| Formula | Symmetry | System | experiment | Functional | Remark | Result |
|---|---|---|---|---|---|---|
| Sr5Ca3Si4 | Pm | neutral Sr vacancy (site 1 of 5), 24-atom cell | - | DFT-PBEsol | doubtful: the moment doesn't fit the electron count, so bands are partly filled on this k-mesh | theoretical largest spacing between adjacent energy levels near the Fermi level 0.490 eV; theoretical HOMO-LUMO gap 0.000 eV |
| Cd2STe | P3m1 | - | - | hybrid DFT (HSE06) | - | theoretical largest spacing between adjacent energy levels near the Fermi level 0.851 eV; theoretical HOMO-LUMO gap 0.851 eV |
| InAl3As3Sb | P3m1 | neutral As-on-In antisite, 32-atom cell | - | GW (G0W0 from r2SCAN) | - | theoretical largest spacing between adjacent energy levels near the Fermi level 0.694 eV; theoretical HOMO-LUMO gap 0.694 eV |
| Mg6MnO8 | Fm-3m | - | - | r2SCAN+rVV10 | - | theoretical largest spacing between adjacent energy levels near the Fermi level 3.157 eV; theoretical HOMO-LUMO gap 3.157 eV |
| TiO2-II | Pbcn | Ba_Ti defect, 1 of 16 replaced | TiO2 (Pbcn): band gap 3.18 eV (powder, nanostructure, valence-loss EELS and UV-VIS diffuse reflectance) | hybrid DFT (HSE06) | - | theoretical largest spacing between adjacent energy levels near the Fermi level 3.618 eV; theoretical HOMO-LUMO gap 3.618 eV |
| LiNbO3-type ZnTiO3 | - | - | ZnTiO3 (R-3): band gap 3.1 eV | CAM-B3LYP | - | theoretical largest spacing between adjacent energy levels near the Fermi level 7.878 eV; theoretical HOMO-LUMO gap 7.878 eV |
| KSrSb | P63/mmc | Ca substituting for K, 1 in 16 | - | hybrid DFT (HSE06) | - | theoretical largest spacing between adjacent energy levels near the Fermi level 0.718 eV; theoretical HOMO-LUMO gap 0.000 eV |
| Ag2CdZn3Ga2S8 | P1 | Cl_S defect (site 2 of 8), 1 of 16 replaced | - | hybrid DFT (HSE06) | - | theoretical largest spacing between adjacent energy levels near the Fermi level 1.574 eV; theoretical HOMO-LUMO gap 0.454 eV; total magnetization of the cell 1 μB; largest atomic spin magnetic moment 0.259 μB |
| beta-SiC | - | Cl_C defect, 1 of 27 replaced | undoped SiC (3C, F-43m): band gap 2.23 eV (298 K, indirect) | DFT-PBEsol | - | theoretical largest spacing between adjacent energy levels near the Fermi level 1.057 eV; theoretical HOMO-LUMO gap 0.000 eV |
| cesium potassium cobalt oxide CsK2CoO2 | I4/mmm | Rb_Cs defect, 1 of 5 replaced | - | hybrid DFT (HSE06) | - | theoretical largest spacing between adjacent energy levels near the Fermi level 2.528 eV; theoretical HOMO-LUMO gap 2.528 eV; total magnetization of the cell 10 μB; largest atomic spin magnetic moment 1.922 μB |
| Pb6Sn2Se7Te | Pm | - | - | hybrid DFT (HSE06) | - | theoretical largest spacing between adjacent energy levels near the Fermi level 0.694 eV; theoretical HOMO-LUMO gap 0.694 eV |
| barium zirconium sulfide Ba6ZrS8 | Fm-3m | - | - | DFT (LDA) | - | theoretical largest spacing between adjacent energy levels near the Fermi level 2.064 eV; theoretical HOMO-LUMO gap 2.064 eV |
| Ga6P5As | P31m | S_P defect (site 2 of 2), 1 of 15 replaced | - | hybrid DFT (HSE06) | - | theoretical largest spacing between adjacent energy levels near the Fermi level 1.738 eV; theoretical HOMO-LUMO gap 0.000 eV |
| magnesium cadmium zinc telluride MgCdZn2Te4 | I-4 | Ga_Zn defect (site 1 of 2), 1 of 8 replaced | - | hybrid DFT (HSE06) | - | theoretical largest spacing between adjacent energy levels near the Fermi level 1.616 eV; theoretical HOMO-LUMO gap 0.000 eV |
| rock-salt GaN | Fm-3m | - | GaN (adamantine): band gap 3.4 eV (300 K) | DD-r2SCANH | - | theoretical largest spacing between adjacent energy levels near the Fermi level 2.197 eV; theoretical HOMO-LUMO gap 2.197 eV |
| SrSnTeO6 | P312 | Ge_Sn defect, 1 of 6 replaced | - | hybrid DFT (HSE06) | - | theoretical largest spacing between adjacent energy levels near the Fermi level 4.617 eV; theoretical HOMO-LUMO gap 4.617 eV |